Calculated properties

We ran PBE0@PBE on orthorhombic yttrium orthoaluminate (YAlO3) in No. 74 (at 9 gigapascals) and found that its calculated smallest direct gap is 7.074 eV.
We ran DFT-LDA on BiSbS3 in C2 and found that its calculated band gap is 0.68 eV.
When Pb6ZnS7 in R-3m is calculated with GGA-PBEsol, the density is 7.536 g/cm³, the mean distance to the nearest neighbour is 2.871 Å, the lattice constant a is 4.078 Å, the lattice constant c is 70.37 Å and the mean distance from the S site to its 6 nearest neighbours is 2.894 Å.
When tetragonal Al3Ag in No. 123 ((001) biaxial strain, ε = -3%) is calculated with EAM (force field), the volume is 16.4 Å³ per atom.
We ran GW (G0W0 from PBE) on rhombohedral ordered MgZr0.5Ti0.5S3 in No. 146 and found that its calculated smallest direct gap is 2.450 eV.
We ran PBE+D3 on SnSiC2 in R3m and found that its volume is 13.9 Å³ per atom.
We ran SevenNet-l3i5 (machine-learned potential) on hexagonal AlNbHfC in No. 186 and found that its volume is 15.7 Å³ per atom.
When monoclinic InSbSeTe2 in No. 8 (cell parameters taken from BiSbSeTe2) is calculated with GGA-PBEsol, the mean distance to the nearest neighbour is 2.875 Å and the mean distance from the In site to its 6 nearest neighbours is 2.964 Å.
We ran r2SCAN meta-GGA on monoclinic ZrHfN2O in No. 8 ((010) biaxial strain, ε = +1.5%) (remark: doubtful) and found that its mean electron effective mass is 1.86 electron masses.
When rhombohedral Pt2AgNi in No. 166 is calculated with GGA-PBEsol, the mean Fermi velocity is 3.277 10⁵ m/s, the spin polarisation near the Fermi level is -60.86 % and the largest spin moment on one atom is 0.783 μB.
When trigonal Zr2MoC2N in No. 156 is calculated with PET-OMAD-S (machine-learned potential), the elastic constant C44 is 177.6 GPa, the Poisson's ratio (Hill average) is 0.258, the longitudinal speed of sound in a polycrystal is 7.723 km/s, the transverse speed of sound in a polycrystal is 4.408 km/s and the elastic Debye temperature is 645.4 K.
When tetragonal Al4NPAs2 in No. 82 is calculated with GFN1-xTB (tight binding), the lowest optical phonon at the zone centre (negative if imaginary) is 83.31 cm⁻¹.
When rhombohedral Zn4Pd3Ag in No. 166 is calculated with GGA-PBEsol, the volume is 14.4 Å³ per atom.
We ran r2SCAN meta-GGA on monoclinic ZnSnSeTe in No. 6 ((001) biaxial strain, ε = -2%) and found that its lattice constant a is 4.434 Å, its lattice constant b is 4.145 Å, its lattice constant c is 6.490 Å, its density is 5.517 g/cm³, its mean distance to the nearest neighbour is 2.536 Å and its shortest distance from Zn to its first shell of neighbours is 2.388 Å.
We ran PET-OMat-S (machine-learned potential) on trigonal TaSi5C5Sn in No. 143 (-3% strain applied along the [11-20] axis) and found that its energy relative to the unstrained cell is 7.992 meV/atom and its uniaxial stress, positive in tension is -6.742 GPa.
When TaSnSe4 in P2/m is calculated with r2SCAN+rVV10 (remark: doubtful: it includes the strain energy of another functional's geometry), the formation energy is -0.64 eV per atom.
We ran GGA-PBE on Ba3ZnP2O in P4/mmm and found that its hole mass (harmonic mean over directions) is 0.334 m_e.
When monoclinic Sn2Si2SO7 in No. 8 is calculated with SevenNet-l3i5 (machine-learned potential), the lowest optical phonon at the zone centre (negative if imaginary) is 71.66 cm⁻¹.
We ran PBE+D3(BJ) on monoclinic ordered As2S1.5Te1.5 in No. 10 and found that its lowest optical phonon at the zone centre (negative if imaginary) is -115.5 cm⁻¹.
We ran r2SCAN meta-GGA on hexagonal ReWS4 in No. 187 (remark: doubtful: it includes the strain energy of another functional's geometry) and found that its formation energy is -0.64 eV per atom.
We ran r2SCAN meta-GGA on orthorhombic ordered Hf0.5Ti0.5GeSi in No. 22 ((001) biaxial strain, ε = +1.2%) and found that its volume is 16.2 Å³ per atom.
When rock-salt niobium(IV) carbide is calculated with GGA-PBEsol, the formation energy is -0.64 eV per atom. When NbC (Fm-3m) is measured, the formation enthalpy is -140.6 kJ/mol, or -0.7286 eV/atom (fcc, 298 K).
We ran r2SCAN meta-GGA on CdZnSSe in P3m1 and found that its lattice constant a is 4.059 Å, its lattice constant c is 13.47 Å, its density is 4.990 g/cm³, its mean distance to the nearest neighbour is 2.454 Å, its shortest distance from Zn to its first shell of neighbours is 2.326 Å and its longest distance from Zn to its first shell of neighbours is 2.476 Å.
We ran r2SCAN+rVV10 on trigonal Al2NP in No. 164 and found that its formation energy is -0.35 eV per atom.
We ran r2SCAN meta-GGA on orthorhombic Sn2Ag5Hf in No. 25 ((100) biaxial strain, ε = -1%) and found that its volume is 19.2 Å³ per atom.
When monoclinic CoRu in No. 6 ((001) biaxial strain, ε = +1.5%) is calculated with GGA-PBEsol, the lattice constant a is 4.506 Å, the lattice constant b is 2.620 Å, the lattice constant c is 8.389 Å, the density is 10.92 g/cm³, the mean distance to the nearest neighbour is 2.520 Å and the shortest distance from Ru to its first shell of neighbours is 2.515 Å.
When orthorhombic Sb2V2P3Cl3 in No. 25 is calculated with GGA-PBEsol, the density of states within about 0.2 eV of the Fermi level is 0.669 states/eV per atom, the spin polarisation near the Fermi level is 39.91 % and the largest spin moment on one atom is 1.713 μB.
We ran GGA-PBE on tetragonal Sn3NiSb in No. 136 and found that its formation energy is -0.05 eV per atom.
When trigonal Cd4As2S in No. 156 is calculated with LAK, the calculated band gap is 0.00 eV.
We ran r2SCAN meta-GGA on Ba2SrSi6 in P-3m1 and found that its density of states within about 0.2 eV of the Fermi level is 0.286 states/eV per atom.
We ran PET-MAD-S 1.6 (machine-learned potential) on hexagonal LiMg7 in No. 187 ((0001) biaxial strain, ε = -0.5%) and found that its energy relative to the unstrained cell is 0.314 meV/atom and its mean in-plane stress, positive in tension is -0.452 GPa.
We ran GGA-PBE on rock-salt hafnium mononitride in No. 225 and found that its volume is 11.5 Å³ per atom. As measured, HfN (Fm-3m) has a volume of 11.53 Å³/atom (diffraction).